r2SCAN+rVV10 gives SnCdRb₂Te₄ (I-42m) a max. Brillouin FOM (n⁷p²/ρv) of 2092 10⁻⁹ m² s/kg, a pressure coefficient of the mean refractive index of 72.68 10⁻³ per GPa, a stress-optical constant C_max of 74.59 per TPa and a largest longitudinal-mode acousto-optic figure of merit of 160.84 10⁻¹⁵ s³/kg.
r2SCAN+D4 predicts that ZnCl2 (P42/nmc) has a volume per atom of 24.0 Å³ per atom. Experiment gives ZnCl2 (P21/c) a volume of 25.10 Å³/atom (diffraction).
HSE06, on the structure from r2SCAN, of the electrons alone, at long wavelengths predicts that MgCdS₄C₄N₄ (P2₁) has a birefringence at the HSE06 level of 0.203 and a HSE06 refractive index of 1.502.
r2SCAN+U predicts that TaCoCa₂O₆ (R-3) has a theoretical band-gap energy of 2.61 eV.
r²SCAN predicts that Zn₂Cu₃Li (P-3m1) has a theoretical band-gap energy of 0.00 eV.
r2SCAN+rVV10 predicts that RbIn8 (I4/mmm) has a volume per atom of 28.5 Å³ per atom.
r²SCAN predicts that Cu₂BaTe₂ (I4/mmm) has a net magnetization of 0.00 μ_B/atom.
r2SCAN+rVV10 predicts that La₂C₂Cl (C2/c) has a volume per atom of 20.7 Å³ per atom.
r²SCAN predicts that NaNO3 (R32) has a volume per atom of 12.6 Å³ per atom. In the lab, NaNO3 (R-3c) shows a volume of 12.28 Å³/atom (diffraction).
r2SCAN+rVV10 predicts that InBi₂Se₄I (R3m) has a volume per atom of 29.8 Å³ per atom.
r2SCAN with spin-orbit coupling predicts that Tl2ReNCl4 (P4mm) has a Rashba parameter at the conduction band minimum (r2SCAN) of 0.05 eV Å and a valley splitting at the valence band maximum (r2SCAN) of 0.000 meV.
r²SCAN predicts that HgPd₂Ca₂ (Immm) has a ⟨σ_abs⟩/V over the 700–1350 nm band for a small sphere in H₂O of 8.8 μm² per μm³ and a ⟨σ_abs⟩/V over the 400–700 nm band for a small sphere in H₂O of 27.6 μm² per μm³.